Within r2SCAN, Na₃CoFeO₄ (C2) is found to have a theoretical band gap Eg of 1.36 eV. Within r2SCAN, Hf₃Ti₂Pt₃C (P6₃/mcm) is found to have a formation energy per atom of -1.05 eV per atom. NiCoPt2O6 (Cmmm) was studied in HSE06, where its atomic volume equals 10.5 Å³/atom. Within r2SCAN, KMgBrCl₂ (P4/mmm) is found to have an atomic volume of 26.4 Å³/atom. CuSi₄P₃ (Cc) was studied in r2SCAN, where its density equals 3.03 g/cm3, its energy above the lowest-energy combination of other phases equals 7 meV per atom and its cohesive energy Ec equals 4.29 eV per atom. CmBO₃ (Pnma) was studied in HSE06, where its theoretical smallest valence-to-conduction band separation at the same k-point equals 5.84 eV. Within r2SCAN, V2OsN (P-6m2) is found to have an atomic volume of 11.3 Å³/atom. Within r2SCAN, TlScZrS6 (C2/m) is found to have a formation energy per atom of -1.31 eV per atom. Within r2SCAN, CeRu5Al4 (C2/m) (no spin) is found to have a formation energy per atom of -0.61 eV per atom. AsO₂ (arsenic dioxide) (Pnma) was studied in r²SCANh, where its atomic volume equals 13.9 Å³/atom. Experimentally, AsO2 (Pnma) has a volume of 13.63 Å³/atom (diffraction). IrSCl₃ (P2₁) was studied in r²SCAN+rVV10, where its density equals 4.54 g/cm3, its energy above the lowest-energy combination of other phases equals 9 meV per atom and its cohesive energy Ec equals 3.57 eV per atom. Within r2SCAN, Na4CuMn5O10 (P-1) is found to have a formation energy per atom of -1.92 eV per atom.